## Ti4Co2Al3Ga3 in I4/mmm
BLYP results
net magnetic moment: 0.07 μB/atom

## In6P3As2Sb in P-4m2
PET-MAD-S 1.6 (machine-learned potential) results
elastic constant C44: 35.14 GPa
Poisson's ratio (Hill average): 0.305
Vickers hardness (empirical estimate): 3.906 GPa
longitudinal speed of sound in a polycrystal: 4.210 km/s
transverse speed of sound in a polycrystal: 2.230 km/s
elastic Debye temperature: 244.3 K

## SrCaPb2TeSe3 in Pm
r2SCAN-L results
mean electron effective mass: 0.25 m_e

## ZnS in R-3m
HSE06+D3(BJ) results
volume: 19.5 Å³/atom
expt.: ZnS (P63mc): volume = 19.81 Å³/atom (diffraction)